DFT results

Calculations on InGa4P4Sb in R3m, No. 160 ([0001] axis strained uniaxially by +1%) with PBEsol yield a total energy per atom referenced to zero strain of 0.858 meV per atom and a uniaxial stress (tension positive) of 1.292 GPa. Calculations on ordered Sn0.25Si0.75C in P-43m, No. 215 (biaxial ε∥ = +1%, (111) plane) with GFN1-xTB (tight binding) yield an average volume per atom of 11.9 Å^3/atom. Calculations on ordered Cd0.5Hg0.5Te in P-4m2, No. 115 ([100] axis strained uniaxially by +2%) with PBEsol yield a frequency of the lowest Γ-point optical mode (negative values denote imaginary frequencies) of 23.98 cm⁻¹. Calculations on CaBaHfZrO6 in Pm, No. 6 ([100] axis strained uniaxially by +1%) with PBEsol yield an average volume per atom of 14.0 Å^3/atom. With PBEsol, we obtain for InNaO in P4/mmm a density of states N(E) averaged over approximately EF ± 0.4 eV of 0.229 states/eV per atom. Calculations on tetragonal barium metatitanate (biaxial ε∥ = +0.8%, (100) plane) with PET-OMAD-S (machine-learned potential) yield an average volume per atom of 12.9 Å^3/atom. When unstrained BaTiO3 (P4mm) is measured, the volume is 12.86 Å³/atom (diffraction). Calculations on ScTiInC in P-6m2, No. 187 with PBE yield a density of states N(E) averaged over approximately EF ± 0.2 eV of 0.618 states/eV per atom. With PBEsol, we obtain for Ni2AlSb in P4mm, No. 99 (remark: doubtful: it includes the strain energy of another functional's geometry) a ΔHf of -0.12 eV atom⁻¹. Calculations on Ge2InSbTe5 in R3m, No. 160 with r²SCAN+rVV10 yield a density of 6.273 g/cm3, an average nearest-neighbor distance of 2.903 Å, a lattice constant a of 4.223 Å, a length of lattice vector c of 52.43 Å and a mean distance between the indium site and the 6 closest atoms of 2.988 Å. Experiment gives Ge2InSbTe5 (trigonal, P-3m1) a density of 6.4356 g/cm³ (X-ray density from lattice parameters). Calculations on ordered Ge0.25Si0.75 in Cm, No. 8 with PBEsol yield an average volume per atom of 20.8 Å^3/atom. With r²SCAN, we obtain for AuAgSc2 in Fm-3m, No. 225 (remark: doubtful: it includes the strain energy of another functional's geometry) a ΔHf of -0.61 eV atom⁻¹. Calculations on Nb2WMoO8 in Pmmm, No. 47 with PBEsol yield a ΔHf of -2.30 eV atom⁻¹.